Computed values

With AM05, we obtain for WP in P-6m2 (at 10 GPa) a mean density of states in a window of roughly ±0.2 eV centred on E_F of 0.344 states/eV per atom and a ⟨v_F⟩ of 7.391 10⁵ m/s.
With GGA-PBE, we obtain for rhombohedral Li₃ZnSn in #160 a mean density of states in a window of roughly ±0.2 eV centred on E_F of 0.217 states/eV per atom.
With rev-vdW-DF2, we obtain for tetragonal AgIn₂ in #140 a mean density of states in a window of roughly ±0.2 eV centred on E_F of 0.368 states/eV per atom and an energy relative to the I4/mmm phase of 55.09 meV atom⁻¹.
Calculations on tetragonal HfWS₅ in #107 (pressurized to 3 GPa) with GGA-PBE yield a mean density of states in a window of roughly ±0.2 eV centred on E_F of 0.454 states/eV per atom.
With GGA-PBE, we obtain for rhombohedral Cu₅Ge₂ in #166 (-2.4% (0001) biaxial strain) a mean density of states in a window of roughly ±0.2 eV centred on E_F of 0.316 states/eV per atom, a strain energy per atom of 11.98 meV atom⁻¹ and a mean in-plane stress σ_∥ (positive = tensile) of -5.516 GPa.
Calculations on cubic Mn₃AlC in #221 (pressurized to 10 GPa) with r²SCAN yield a mean density of states in a window of roughly ±0.2 eV centred on E_F of 0.603 states/eV per atom, a spin polarization near E_F of -31.91 % and a maximum site-projected spin moment of 3.018 μB. As measured, Mn3AlC (perovskite type, Pm-3m) at ambient pressure has an ordered moment of 1.25 μB (for Mn).
With GGA-PBEsol, we obtain for ScCo6InN2 in P4/mmm (-2% biaxial strain in the (001) plane) a mean density of states in a window of roughly ±0.2 eV centred on E_F of 0.705 states/eV per atom, a spin polarization near E_F of -18.30 %, a maximum site-projected spin moment of 0.837 μB, a strain energy per atom of 11.89 meV atom⁻¹ and a mean in-plane stress σ_∥ (positive = tensile) of -8.601 GPa.
With PBE+SOC, we obtain for tetragonal TiNbC₂ in #123 (+4.5% (001) biaxial strain) a mean density of states in a window of roughly ±0.2 eV centred on E_F of 0.351 states/eV per atom and a ⟨v_F⟩ of 6.087 10⁵ m/s.
Calculations on triclinic AgSbCl₄ in #2 with GGA-PBE yield a mean density of states in a window of roughly ±0.2 eV centred on E_F of 0.602 states/eV per atom.
Calculations on L10 NiFe in P4/mmm (started as P4/mmm) with GGA-PBEsol yield a mean density of states in a window of roughly ±0.2 eV centred on E_F of 0.646 states/eV per atom, a ⟨v_F⟩ of 4.471 10⁵ m/s, a spin polarization near E_F of -42.92 % and a maximum site-projected spin moment of 2.625 μB. In the lab, NiFe (alloy, Fm-3m) shows an ordered moment of 2.6 μB (for Fe, neutron diffuse scattering).
Calculations on orthorhombic Sc₃FeC₄ in #71 with r²SCAN+rVV10 yield a mean density of states in a window of roughly ±0.2 eV centred on E_F of 0.339 states/eV per atom, a spin polarization near E_F of -6.17 % and a maximum site-projected spin moment of 1.136 μB.
Calculations on MoReS2Se2 in P3m1 with PBE+D3(BJ) yield a mean density of states in a window of roughly ±0.2 eV centred on E_F of 0.477 states/eV per atom.
Calculations on tetragonal LaScIn₆ in #123 with GGA-PBEsol (remark: doubtful) yield a mean density of states in a window of roughly ±0.2 eV centred on E_F of 0.472 states/eV per atom.
Calculations on orthorhombic CaCuOS in #47 (pressurized to 1.5 GPa) with GGA-PBE (remark: doubtful) yield a mean density of states in a window of roughly ±0.2 eV centred on E_F of 0.246 states/eV per atom.
With GGA-PBE, we obtain for orthorhombic NiAl₂ in #71 (-2.4% (001) biaxial strain) a mean density of states in a window of roughly ±0.2 eV centred on E_F of 0.280 states/eV per atom, a ⟨v_F⟩ of 7.493 10⁵ m/s, a strain energy per atom of 5.719 meV atom⁻¹ and a mean in-plane stress σ_∥ (positive = tensile) of -2.587 GPa.
With LDA, we obtain for trigonal BiNb₂SbS₄ in #164 (+0.5% (0001) biaxial strain) a mean density of states in a window of roughly ±0.2 eV centred on E_F of 0.239 states/eV per atom.